CaMgCu in P4/nmm, Au substituting for Cu, 12.5% Au | BEEF-vdW | density of states within about 0.4 eV of the Fermi level 0.594 states/eV per atom
Fe6B2Si in Immm, V(Fe)× (3-fold site), 36-atom host supercell | TM | density of states within about 0.4 eV of the Fermi level 0.795 states/eV per atom | spin polarisation near the Fermi level -27.10 % | net spin moment of the cell 38.42 μB | largest spin moment on one atom 1.972 μB
Hf6CN in P-31c, Zr(Hf), 1/24 substitution | PBEsol | density of states within about 0.4 eV of the Fermi level 0.747 states/eV per atom
C15 NbCr2 in Fd-3m, Ta substituting for Cr, 1 in 16 | HSE06 | density of states within about 0.4 eV of the Fermi level 0.605 states/eV per atom
ordered Ta0.5Nb0.5Mo in Pmmm, Ta(Mo)× (next to 4 Mo and 4 Ta), 32-atom host supercell | AM05 | density of states within about 0.4 eV of the Fermi level 0.748 states/eV per atom
MnCo3Ga4 in P4/mmm, Ir substituting for Co (8-fold site), 1 in 12 | PBEsol | density of states within about 0.4 eV of the Fermi level 0.530 states/eV per atom | spin polarisation near the Fermi level -5.65 % | net spin moment of the cell 9.3 μB | largest spin moment on one atom 2.361 μB
Ag2CuSn in Pm, Au(Cu) (next to 6 Ag, 2 Cu and 4 Sn), doped with 25% gold | r2SCAN (remark: doubtful) | density of states within about 0.4 eV of the Fermi level 0.245 states/eV per atom
MgRh4ZnGa2 in P4/mmm | AM05 | density of states within about 0.4 eV of the Fermi level 0.319 states/eV per atom
BaCu2GaS4 in I-42m, C(i)×, 32-atom host supercell | r2SCAN | density of states within about 0.4 eV of the Fermi level 0.327 states/eV per atom
Hf5Fe2Au in I4/mcm, Nb substituting for Hf (14-fold site), 1 in 20 | rev-vdW-DF2 | density of states within about 0.4 eV of the Fermi level 0.936 states/eV per atom
RbMnSe2 in I-4m2, V(Rb)×, 36-atom host supercell | PBEsol | density of states within about 0.4 eV of the Fermi level 0.492 states/eV per atom | spin polarisation near the Fermi level 91.18 % | net spin moment of the cell 35 μB | largest spin moment on one atom 3.679 μB
Mn2Fe3Co in P3m1, Ni substituting for Co, 1 in 6 | PBEsol | density of states within about 0.4 eV of the Fermi level 1.184 states/eV per atom | spin polarisation near the Fermi level 45.67 % | net spin moment of the cell 65.72 μB | largest spin moment on one atom 2.415 μB
hcp Ni in P63/mmc | r2SCAN | density of states within about 0.4 eV of the Fermi level 1.400 states/eV per atom | spin polarisation near the Fermi level -79.16 % | largest spin moment on one atom 0.744 μB; vs expt.: Ni (Fm-3m): ordered moment = 0.6 μB (for Ni, reduced to saturation at 0 K)
Ta10Ga6C in P-31m, O(i)×, 34-atom host supercell | HSE06 | density of states within about 0.4 eV of the Fermi level 0.250 states/eV per atom
purple plague (AuAl2) in Fm-3m, Na substituting for Al, 3.12% Na | HSE06 (remark: doubtful) | density of states within about 0.4 eV of the Fermi level 0.309 states/eV per atom
Ca3Pt2Ga9 in C2/m, Ca(Pt)×, 28-atom host supercell | rev-vdW-DF2 | density of states within about 0.4 eV of the Fermi level 0.286 states/eV per atom
ScPd6Sb in P4/mmm, As substituting for Sb, 1 in 4 | HSE06 | density of states within about 0.4 eV of the Fermi level 0.310 states/eV per atom
Sc5Fe2Cu in Fmmm, Ag(Cu), 1/4 substitution | HSE06 | density of states within about 0.4 eV of the Fermi level 0.640 states/eV per atom
ScNi4Ga in Cmmm, V(Sc)×, 36-atom host supercell | LDA | density of states within about 0.4 eV of the Fermi level 0.814 states/eV per atom
Ag4Al3 in R3m, Ag(i)×, 28-atom host supercell | r2SCAN+SOC (remark: doubtful) | density of states within about 0.4 eV of the Fermi level 0.240 states/eV per atom
Co4NiVS8 in R3m, neutral S vacancy (next to 4 Co), 28-atom cell | PBEsol | density of states within about 0.4 eV of the Fermi level 0.516 states/eV per atom | spin polarisation near the Fermi level -23.96 % | net spin moment of the cell 3.889 μB | largest spin moment on one atom 1.544 μB
Ca2Pt4GaSi3 in P-4m2, neutral Si vacancy (4-fold site), 40-atom cell | PBEsol | density of states within about 0.4 eV of the Fermi level 0.505 states/eV per atom
La5Pt2Sn in Fmmm, V(La)× (site 1 of 3), 32-atom host supercell | PBEsol | density of states within about 0.4 eV of the Fermi level 1.041 states/eV per atom
Y4PdGa12 in Im-3m, neutral Y vacancy, 34-atom cell | r2SCAN+D3(BJ)-ATM | density of states within about 0.4 eV of the Fermi level 0.310 states/eV per atom